Simulation summary

| Crystal | Symmetry | Method | Volume [A^3/atom] | measured |
|---|---|---|---|---|
| tetragonal NaGaF4 | I41/a, #88 | r2SCAN0 | 12.0 | - |
| wurtzite-derived MgGeN2 | - | DFT-PBE | 12.1 | - |
| monoclinic RbAlSi3O8 | Cc, #9 | DFT-r2SCAN | 16.6 | - |
| tetragonal K2Na2PdH4 | I4/mmm, #139 | r2SCAN+rVV10 | 17.4 | - |
| CeMn2Si2 | I4/mmm | DFT-r2SCAN | 17.8 | - |
| Ce3TlC | Pm-3m | DFT-r2SCAN | 25.7 | - |
| tetragonal AlPO4 | I-4, #82 | r2SCAN0 | 15.4 | volume 12.94 Å³/atom (diffraction) |
| tetragonal PdPb7 | I4/m, #87 | DFT-r2SCAN | 29.2 | - |
| hexagonal Zr5Al3C | P63/mcm, #193 | DFT-r2SCAN | 18.7 | - |
| orthorhombic SrGe | Cmcm, #63 | DFT-r2SCAN | 28.8 | - |
| orthorhombic CrMn2GaB4 | Pmmm, #47 | DFT-PBEsol | 8.4 | - |
| MnFeO3 | R3 | DFT-r2SCAN | 9.9 | - |